Computed values

Pd8Fe3 [C2/m]
functional: r²SCAN
magnetic moment: 1.12 μ_B/atom

WScMg2O6 [R3]
functional: r²SCAN
near-Fermi-level density of states (DOS, window half-width ≈ 0.2 eV): 0.683 states/eV per atom

MnNi2 [P21/m], +3% uniaxial strain along [100], other dimensions held
functional: HSE12s
remark: doubtful: the cells may be in different spin or electronic states, so their differences needn't come from the stated change
magnetic moment: 0.37 μ_B/atom

AlCoSc2 [P4/mmm]
functional: PBEsol+DMFT
maximum long-time d-shell magnetic moment in the paramagnetic phase: 0.444 μB
max. instantaneous d moment: 1.485 μB
quasiparticle mass enhancement factor m*/m_b: 1.570

In4BAs3Sb2 [R3m], +0.5% biaxial strain in the (11-20) plane
functional: PET-OMat-S (machine-learned potential)
atomic volume: 28.9 A^3/atom

Ba6SnSiO2 [P4/mmm]
functional: GGA-PBEsol
E_f: -1.39 eV atom⁻¹

CsSrP [P4/nmm]
functional: r²SCAN
atomic volume: 39.2 A^3/atom

RuSiO4 [Cmmm]
functional: PET-OMAD-S (machine-learned potential)
lowest zone-center optical phonon frequency (negative if imaginary): 86.17 cm⁻¹

PbAlBa6Sb [P-6]
functional: GGA-PBEsol
calculated VBM–CBM gap: 0.00 eV

CdSr4S5 [I4/m], cell parameters taken from Sr4PbS5
functional: HSE
avg. NN distance r_NN: 2.932 Å
⟨d_NN⟩ (Cd site, 6-fold coordination): 2.925 Å

Mn3TeO8 [P2]
functional: GGA-PBEsol
remark: doubtful: the average over energy may be far from the value at the Fermi level itself, and can even change the other way
near-Fermi-level density of states (DOS, window half-width ≈ 0.4 eV): 0.322 states/eV per atom
spin polarization ratio near the Fermi energy: -2.78 %

PdRbCsSi2 [P3m1]
functional: LMBJ
conduction-band effective mass: 0.35 m0

BaSbAs2 [C2/m], at 4 GPa
functional: r²SCAN
a-axis lattice constant: 10.10 Å
lattice parameter b: 7.800 Å
unit-cell parameter c: 6.090 Å
mass per unit volume: 6.132 g cm⁻³
avg. NN distance r_NN: 2.687 Å
shortest As–X distance (X in the first shell): 2.439 Å

PbRuLaSi [P2_1/m], -1% axial strain in the [010] direction
functional: r²SCAN
a-axis lattice constant: 4.571 Å
lattice parameter b: 4.372 Å
unit-cell parameter c: 9.120 Å
mass per unit volume: 8.824 g cm⁻³
avg. NN distance r_NN: 2.645 Å
shortest Si–X distance (X in the first shell): 2.386 Å

Ru2CoSi [F-43m]
functional: r²SCAN
remark: doubtful: the cell is unstable against strain in DFT
Hill-averaged shear modulus G_H: 66.43 GPa
VRH Young's modulus: 182.0 GPa
C11: 280.9 GPa
C12: 209.0 GPa
C44: 100.1 GPa
Poisson's ratio (Voigt–Reuss–Hill average): 0.370

CSe2 [P6_3/mmc]
functional: r²SCAN+rVV10
near-Fermi-level density of states (DOS, window half-width ≈ 0.2 eV): 0.588 states/eV per atom
energy relative to the Cmce phase: 988.3 meV atom⁻¹

Hf3Mn2Ag [P4/mmm], at 15 GPa
functional: r²SCAN
(V − V_0)/V_0: -8.175 %

AgGe [P6/mmm]
functional: r²SCAN
R at 589 nm: 79.12 %
refractive index at 589 nm: 1.407
extinction coefficient at 589 nm: 4.601
refractive index at 193 nm: 0.938
extinction coefficient at 193 nm: 1.833

Am4AsP3 [Pm-3m]
functional: r²SCAN
atomic volume: 24.7 A^3/atom

ZrTlAg3S4 [P-43m], cell parameters taken from Ag3TlTiS4
functional: WC
calculated VBM–CBM gap: 1.87 eV

CoFePI, sheet
functional: optB88-vdW
remark: doubtful
work function φ: 3.19 eV

2H-WTe2
functional: vdW-DF-C09
calculated VBM–CBM gap: 0.70 eV
observed: WTe2 (1T' monolayer, Pmn21): band gap = 0.06 eV (monolayer, film, ARPES)

Ag2Sb2MnSe6 [C2/m]
functional: GGA-PBEsol
atomic volume: 22.7 A^3/atom

ScAl2GaN4 [Cmmm]
functional: mTASK
hole eff. mass (directional harmonic avg.): 0.579 m0